First-principles data

PBEsol run on Cu₃ScAl₂O₆ [C2/m] finished: shear modulus (VRH average) = 67.25 GPa, E_VRH = 178.0 GPa, maximum zone-centre vibrational frequency of the computational cell = 733.3 cm^-1, mixing enthalpy with respect to R3̄m CuAlO₂ and R3̄m CuScO₂ = 31.96 meV per atom, Hill-averaged Poisson ratio = 0.324, longitudinal sound velocity v_l (polycrystalline) = 7.215 km s⁻¹
AM05 run on LaAg2Si2 [Fmmm] finished: mean density of states in a window of roughly ±0.4 eV centred on E_F = 0.275 states/eV per atom
HSEsol run on MgSc₂In [Cmcm] finished: calculated E_gap = 0.0 eV
HSE06 run on MgTi₂Zr [P4mm] finished: mean density of states in a window of roughly ±0.2 eV centred on E_F = 0.578 states/eV per atom
BLYP run on Ta₂W₃IrAl₂ [P4mm] (remark: doubtful: it includes the strain energy of another functional's geometry) finished: formation energy = -0.1 eV per atom
r2SCAN run on BaAl₂Se₄ [Cccm] finished: frequency of the lowest Γ-point optical mode (negative values denote imaginary frequencies) = 34.17 cm^-1, mean phonon thermal conductivity κ_ph at a temperature of 300 K = 2.478 W m⁻¹ K⁻¹, isotropic average of the lattice thermal conductivity tensor at room temperature in the absence of isotopic disorder = 2.519 W m⁻¹ K⁻¹
RS-DDH run on CuAgGe₂N₂O₂ [Pm] finished: calculated smallest direct gap = 3.180 eV
HSE06 run on Zr4N3O [Cmmm] finished: formation energy = -2.0 eV per atom
PBEsol run on CdRuF₆ [R3̄] (remark: doubtful: two programs disagree under PBEsol) finished: atomic volume = 14 A^3/atom
PBEsol run on Ti₆NbMo₂Ni₃ [Cmmm] (remark: doubtful: it relaxed to a cell whose proportions differ from the given one's by over 8%) finished: mean density of states in a window of roughly ±0.4 eV centred on E_F = 1.001 states/eV per atom, shear modulus (VRH average) = 55.30 GPa, E_VRH = 149.5 GPa, maximum zone-centre vibrational frequency of the computational cell = 292.6 cm^-1, mixing enthalpy with respect to P4/mmm Ti₂NbNi and P4/mmm Ti₂MoNi = 8.201 meV per atom, Hill-averaged Poisson ratio = 0.352
LDA run on Sn₇Ge₃Pb₂ [P3m1] finished: mean density of states in a window of roughly ±0.4 eV centred on E_F = 0.139 states/eV per atom
r²SCAN+SOC run on CaAu₂Se₂ [P3̄m1] finished: atomic volume = 24 A^3/atom
PBEsol run on Sc₃Pt₂Ga [P4/mmm] finished: bulk modulus B_0 = 123 GPa
PBEsol+DMFT run on TaNbV2N4 [Pmm2] finished: largest long-lived d-shell local moment in the paramagnetic state = 0.051 Bohr magnetons, largest instantaneous d-shell magnetic moment = 1.669 Bohr magnetons, m*/m_band = 1.205
HSE06 run on Cs₂KRbPt₂C₄ [Cm], (010)-plane biaxial strain: -2% finished: calculated E_gap = 1.7 eV
PBEsol run on Sc₂SbTe [P4/mmm] (remark: without LO-TO splitting) finished: top zone-centre optical mode = 223 cm^-1
PBEsol run on BaSrZn2SiGe [P3m1] finished: bulk modulus B_0 = 51 GPa
PBEsol run on triiron tetraselenide [Fd3̄m], at 5 gigapascals (remark: doubtful) finished: calculated E_gap = 0.0 eV [measured: Fe3Se4 (C2/m) at ambient pressure: band gap = 0 eV (metallic, no gap)]
LC-ωPBE run on AsTeCl [P63mc], on the lattice of AsSeCl finished: calculated smallest direct gap = 5.791 eV
optB86b-vdW run on FeNi₂Se₄ [C2/m] finished: magnetic moment = 0.3 μB/atom
M06-2X run on layered hexagonal scandium mononitride finished: calculated smallest direct gap = 5.147 eV [measured: ScN (rock-salt, Fm-3m): smallest direct gap = 2.1 eV]
r2SCAN run on InAlGa₂S₆ [Cm] finished: calculated E_gap = 1.7 eV
DD-r²SCANH run on 2H-MoTe2 [P63/mmc] finished: calculated smallest direct gap = 1.343 eV [measured: smallest direct gap = 1.06 eV (spectroscopic ellipsometry)]
r2SCAN run on Mg₄Sc₄ZnNi [Cmmm] finished: calculated density = 3.219 g/cm3, ⟨d_NN⟩ = 2.907 angstrom, lattice constant a = 4.627 angstrom, cell parameter along the b axis = 19.34 angstrom, unit-cell parameter c = 4.625 angstrom, average distance from the Ni site to its 8 nearest neighbors = 2.790 angstrom